DFT results

Compound & Space group & Case & experiment & Functional & Volume [Å³/atom] \\
\hline
GeSi5 & C2/m, #12 & [010] axis strained uniaxially by +2% & - & DFT (PBEsol) & 20.8 \\
NiCo2RuSi8 & P4/mmm, #123 & at 4 GPa & - & DFT (PBEsol) & 12.9 \\
Cd4S2SeTe & P3m1, #156 & - & - & DFT (r2SCAN) & 28.6 \\
FeBiO3 & P4mm, #99 & at 2 GPa & FeBiO3 (R3c) at ambient pressure: volume = 12.48 Å³/atom (diffraction) & r²SCAN+rVV10 & 12.6 \\
KBr & Pm-3m & - & KBr (Fm-3m): volume = 35.69 Å³/atom (diffraction) & DFT (r2SCAN) & 31.4 \\
AlInCuMn & P4mm, #99 & - & - & DFT (PBE) & 15.3 \\
Al2YLaO6 & R32, #155 & - & - & PET-MAD-S 1.6 (machine-learned potential) & 10.5 \\
InAl2BP4 & P3m1 & - & - & PET-OMat-S (machine-learned potential) & 19.8 \\
Ru2CeSi2 & I4/mmm, #139 & ε_biax = -1% in the (001) plane & unstrained Ru2CeSi2 (I4/mmm): volume = 17.15 Å³/atom (diffraction) & DFT (PBEsol) & 16.4 \\
B2 AuLu & Pm-3m, #221 & ε_biax = -2% in the (111) plane & unstrained AuLu (Pm-3m): volume = 21.35 Å³/atom (diffraction) & PET-OMat-S (machine-learned potential) & 21.5 \\
MoHfCl6 & P312, #149 & at 3 GPa & - & PBE+D3(BJ) & 20.7 \\
SnCdS2 & P4mm, #99 & - & - & r²SCAN+rVV10 & 24.5 \\